First-principles data

crystal, symmetry, functional, remark, result, experimental value
Ga2YB3As6, P3m1, rev-vdW-DF2, -, average DOS within approximately ±0.4 eV of the Fermi level 0.509 states/eV per atom, -
NaCl-type NTm, -, r2SCAN+D4, not the ground state, atomic volume 13.7 Å^3/atom, volume 13.90 Å³/atom (diffraction)